First-principles data

Ga3Al5PAs7 [R3m] (pressure: 4.5 GPa) was studied in DFT-PBEsol, where its volume equals 21.3 Å³ per atom. Within PET-OMAD-S (machine-learned potential), zinc sulfide (ZnS) [P3m1] is found to have a volume of 19.2 Å³ per atom. Measurements on ZnS (4-layer polytype, P63mc) find a volume of 19.81 Å³/atom (diffraction). WSn2S4Se2 [P3m1] was studied in r2SCAN+D3(BJ), where its volume equals 22.5 Å³ per atom. Within DFT-r2SCAN, KHg4Bi3 [P4/mmm] is found to have a volume of 32.6 Å³ per atom.